| Compound | Symmetry | Case | lab value | Method | Remark | Result |
|---|---|---|---|---|---|---|
| tetragonal FeAgAs | P4/nmm | - | - | LDA | - | atomic volume 14.4 Å³ per atom |
| B2PN | - | nanosheet | - | PBE+D4 | - | electron affinity (EA) 3.32 eV |
| hexagonal SrKCO3F | P-6m2 | - | volume = 16.07 Å³/atom (293 K, diffraction) | r2SCAN+D3(BJ)-ATM | - | atomic volume 15.9 Å³ per atom |
| orthorhombic SnSiO4 | Pmn21 | (100) face, film 8.9 angstroms in thickness | - | TPSS | doubtful: it includes the strain energy of another functional's geometry | surface energy 1.19 J/m2 |
| rhombohedral NaKSb2O6 | R3 | - | - | PBE | doubtful | hole effective mass m_h* harmonically averaged over directions 5.021 m_e |
| trigonal ZnMg2O3 | P-3m1 | (10-10) face, film 10.4 angstroms in thickness | - | PET-OMAD-S+D3(BJ) (machine-learned potential) | - | surface energy 3.21 J/m2 |
| trigonal TiSeS | P-3m1 | Bi at the Se position, x_Bi = 12.5% | - | LDA | - | DOS within ~0.4 eV of E_F 0.402 states/eV per atom |
| GaAl4As5 | Imm2 | (100) surface, 6.1 Å film | - | PBE | - | computed minimum direct energy gap 0.631 eV |